Computed values

DFT-r2SCAN run on AsK₂Mg₂Sb (space group P4mm, tetragonal) finished: atomic volume = 29.3 Å^3/atom
DFT-PBEsol run on Cu₃InO₆Rh₂ (space group C2/m, monoclinic) finished: atomic volume = 12.2 Å^3/atom
DFT-r2SCAN run on perovskite KO₃Ta, started as Pm-3m finished: atomic volume = 12.7 Å^3/atom [observed: volume = 12.69 Å³/atom (298 K, diffraction)]
PET-MAD-S 1.6 (machine-learned potential) run on Al₂As₅In₅Sb₂ (space group R3m, rhombohedral) finished: atomic volume = 28.6 Å^3/atom